Q: What does DFT (PBE) give for neutral F in an interstitial position (F_i) in MgZn3O4 (space group Pm-3m, no. 221) (32-atom cell)?
A: The calculated widest band gap in the vicinity of the Fermi level is 0.800 eV and the calculated energy gap between occupied and unoccupied states is 0.800 eV.
As measured, Mg0.25Zn0.75O (alloy, wurtzite, P63mc) has a band gap of 3.8 eV (film, 300 K, optical absorption).

Task: estimate the optB88-vdW result for an I atom occupying a S lattice site (IS) (site 2 of 7) in WMo3S7Se (space group P3m1, no. 156) (1 in 28).
Answer: calculated widest band gap in the vicinity of the Fermi level 0.478 eV and calculated energy gap between occupied and unoccupied states 0.000 eV

Task: estimate the DFT (PBE) result for a N atom occupying an O lattice site (NO) (site 1 of 2) in TiSiO4 (space group C2, no. 5) (under +0.5% of biaxial strain in the (110) plane ({100} on the underlying cubic axes), 6.25% N).
Answer: calculated widest band gap in the vicinity of the Fermi level 2.588 eV and calculated energy gap between occupied and unoccupied states 0.489 eV

Task: estimate the hybrid DFT (HSE06) result for Ga substituting for Si in Si2GeO6 (space group C2) (1 in 8).
Answer: calculated widest band gap in the vicinity of the Fermi level 5.358 eV, calculated energy gap between occupied and unoccupied states 0.306 eV, total spin moment m_s of the cell 1 μ_B and maximum local spin moment 0.244 μ_B

Task: estimate the DFT (PBEsol) result for B2 KBr.
Answer: calculated widest band gap in the vicinity of the Fermi level 3.992 eV and calculated energy gap between occupied and unoccupied states 3.992 eV
Measurements on KBr (Fm-3m) find a band gap of 7.4 eV.

Task: estimate the hybrid DFT (HSE06) result for tetragonal PbTiO3 (space group P4mm).
Answer: calculated widest band gap in the vicinity of the Fermi level 2.955 eV and calculated energy gap between occupied and unoccupied states 2.955 eV

Q: What does PW91 give for P substituting for O (site 7 of 8) in MgZn7O8 (space group P3m1) (1 in 24)?
A: The calculated widest band gap in the vicinity of the Fermi level is 0.407 eV and the calculated energy gap between occupied and unoccupied states is 0.000 eV.

Q: What does DFT (LDA) give for a neutral Sn-on-Pb antisite (site 1 of 2) in Pb4SnTe5 (space group C2/m) (30-atom cell)?
A: The calculated widest band gap in the vicinity of the Fermi level is 0.438 eV and the calculated energy gap between occupied and unoccupied states is 0.438 eV.
In the lab, Pb0.8Sn0.2Te (alloy, Fm-3m) shows a band gap of 0.21 eV (300 K, p-type, electrolyte contact, near-surface region, capacitance-voltage extrapolation).

Q: What does hybrid DFT (HSE06) give for a neutral Ge-on-Si antisite in SiGe (space group R-3m) (52-atom cell) (remark: doubtful: the step to a band edge, which was taken from another method's bands, may not hold here)?
A: The calculated widest band gap in the vicinity of the Fermi level is 1.093 eV and the calculated energy gap between occupied and unoccupied states is 1.093 eV.
In the lab, Si0.5Ge0.5 (alloy, amorphous) shows an optical gap of 1.45 eV (film, hydrogenated a-Si,Ge:H, about 50 at.% Ge, glow discharge, Tauc plot).

Task: estimate the DFT (PBE) result for a neutral P-on-Ga antisite defect (PGa) in InGaPAs (space group R3m, no. 160) (28-atom cell).
Answer: calculated widest band gap in the vicinity of the Fermi level 0.251 eV and calculated energy gap between occupied and unoccupied states 0.251 eV

Q: What does DFT (PBEsol) give for sulvanite Cu3NbSe4?
A: The calculated widest band gap in the vicinity of the Fermi level is 1.333 eV and the calculated energy gap between occupied and unoccupied states is 1.333 eV.
In the lab, Cu3NbSe4 (P-43m) shows a band gap of 2.17 eV (powder, diffuse reflectance edge).

Task: estimate the PBE0 result for an O atom occupying a N lattice site (ON) (next to 1 In and 3 Y) in Y3Al2InN6 (space group P31m, no. 157) (16.7% O).
Answer: calculated widest band gap in the vicinity of the Fermi level 0.879 eV, calculated energy gap between occupied and unoccupied states 0.000 eV, total spin moment m_s of the cell 0.920 μ_B and maximum local spin moment 0.167 μ_B

Task: estimate the vdW-DF-cx result for Cu2O (space group Pn-3m).
Answer: calculated widest band gap in the vicinity of the Fermi level 0.518 eV and calculated energy gap between occupied and unoccupied states 0.518 eV
In the lab, Cu2O (Pn-3m) shows a band gap of 2.0 eV (cuprite).

Q: What does HSE06@PBE give for a neutral missing Si atom (VSi) in orthorhombic tridymite (SiO2) (space group C222_1, no. 20) (36-atom cell)?
A: The calculated widest band gap in the vicinity of the Fermi level is 2.672 eV, the calculated energy gap between occupied and unoccupied states is 1.997 eV, the total spin moment m_s of the cell is 2 μ_B and the maximum local spin moment is 0.518 μ_B.
Experimentally, undoped SiO2 (phase not stated) has a band gap of 9.0 eV (indirect).

Task: estimate the hybrid DFT (HSE06) result for GeSi5N8 (space group I-4).
Answer: calculated widest band gap in the vicinity of the Fermi level 5.318 eV and calculated energy gap between occupied and unoccupied states 5.318 eV

Task: estimate the revPBE result for ScIn3N4 (space group P4/mmm, no. 123) (under -3% of biaxial strain in the (001) plane).
Answer: calculated widest band gap in the vicinity of the Fermi level 0.339 eV and calculated energy gap between occupied and unoccupied states 0.339 eV